Simulation summary

[r2SCAN] Bi3GaSe3Te3, two-dimensional (2D) nanosheet (remark: doubtful): electron affinity = 5.02 eV
[PBEsol] MgCdZn2O4 (space group #6) (remark: doubtful): relative permittivity ε_r (electronic contribution, averaged over directions) = 5.334, zero-frequency electronic refractive index (directional average) = 2.310
[GW (G0W0 from PBE)] GaAl2PAs2 (space group #156), (0001) in-plane biaxial strain of -3.6%: calculated band-gap energy = 1.42 eV
[PBE] MnP2FeO6 (space group #146), (0001) in-plane biaxial strain of -0.5%: strain component in the direction normal to (0001) = 0.129 %
[optB88-vdW] K3As (space group #225) (remark: without LO-TO splitting): highest-frequency Γ mode without LO–TO splitting = 127 cm-1
[AM05] Tl2Na3Ag3Se4 (space group #8): directional harmonic mean hole mass ⟨1/m_h*⟩⁻¹ = 0.931 m_e
[PBEsol] HfMnO2S2 (space group #65), pressure: 16 GPa: magnetic moment per atom = 0.49 Bohr magnetons per atom
[PBEsol] In2Ga2P3As (space group #160) (remark: doubtful: the gap is so narrow that the bands may be crossed or inverted): calculated minimum direct band gap = 0.107 eV
[PBE] hcp La (space group P63/mmc): volume per atom = 37.7 A^3/atom [measured: La (Fm-3m): volume = 37.03 Å³/atom (diffraction)]
[EAM (force field)] CoNiCu (space group #156): volume per atom = 11.3 A^3/atom
[PBE+D3(BJ)] Pt3SSe3Te2 (space group P3m1), +1% biaxial strain in the (0001) plane: strain energy per atom = 2.169 meV atom⁻¹, mean in-plane stress (negative in compression) = 1.688 GPa
[PBE+D3(BJ)] Hg2AsF (space group #156): volume per atom = 23.5 A^3/atom
[PBEsol] Hf2SnGeO8 (space group Cmmm), +1.5% biaxial strain in the (010) plane, other dimensions held: directional harmonic mean hole mass ⟨1/m_h*⟩⁻¹ = 1.745 m_e, strain energy per atom = 9.221 meV atom⁻¹, mean in-plane stress (negative in compression) = 8.625 GPa
[SevenNet-0 (machine-learned potential)] Nb4CAs3 (space group #47): formation enthalpy = -0.48 eV/atom
[PBEsol] ScInN2 (space group #166): calculated band-gap energy = 0.96 eV
[PBE] C49 ZrSi2, (001) in-plane biaxial strain of +1.2%: density of electronic states g(E) within roughly 0.2 eV on either side of the Fermi level = 0.252 states/eV per atom, strain energy per atom = 3.724 meV atom⁻¹, mean in-plane stress (negative in compression) = 2.864 GPa
[PBEsol] ZrTiH2 (space group #47): min. optical phonon freq. at Γ (imag. as negative) = 165.4 cm-1
[TASK] Sc2BN3 (space group #186): directional harmonic mean hole mass ⟨1/m_h*⟩⁻¹ = 3.436 m_e
[PBEsol] Rb4Au7Sn2 (space group #166), uniaxially strained by -0.75% along [0001]: volume per atom = 29.7 A^3/atom [measured: unstrained Rb4Au7Sn2 (R-3m): volume = 29.88 Å³/atom (diffraction)]
[PBE0@PBE] In2AlGaO6 (space group Cm), +1.5% biaxial strain in the (001) plane, other dimensions held: calculated band-gap energy = 4.28 eV
[PBE] HfZrSnS6, two-dimensional (2D) nanosheet, ε_biax = +1.2% in plane: electron affinity = 5.94 eV
[PBEsol] WMoN2 (space group #194), uniaxially strained by +1.5% along [0001]: volume per atom = 10.0 A^3/atom
[r2SCAN] W2MoS6, sheet: ionization energy = 5.96 eV
[PBE] Sc3Co6Ga5 (space group #59): magnetic moment per atom = 0.02 Bohr magnetons per atom
[AM05] TaWN2 (space group Imm2) (remark: doubtful: it includes the strain energy of another functional's geometry): formation enthalpy = -0.74 eV/atom
[r2SCAN] MoGeSi (space group I4mm), -2% biaxial strain in the (001) plane: density of electronic states g(E) within roughly 0.2 eV on either side of the Fermi level = 0.105 states/eV per atom
[PBEsol] Ru7Rh3 (space group #187), +4.5% shear deformation between [1-100] and [0001]: average nearest-neighbor distance ⟨d_NN⟩ = 2.587 Å, shortest Ru nearest-neighbour distance = 2.571 Å, maximum first-shell bond length around ruthenium = 2.703 Å
[PBEsol] Zn4SSeTe2 (space group P-42m): CBM effective mass = 0.10 m_e
[PBE] In2TeS (space group #46) (remark: without LO-TO splitting): highest-frequency Γ mode without LO–TO splitting = 286 cm-1
[PET-OMat-S (machine-learned potential)] In4SbAs3 (space group #215): volume per atom = 31.3 A^3/atom
[PBEsol] CaCu5-type LaCo5: formation enthalpy = 0.01 eV/atom
[WC] TiNbO4 (space group I-4m2): volume per atom = 12.2 A^3/atom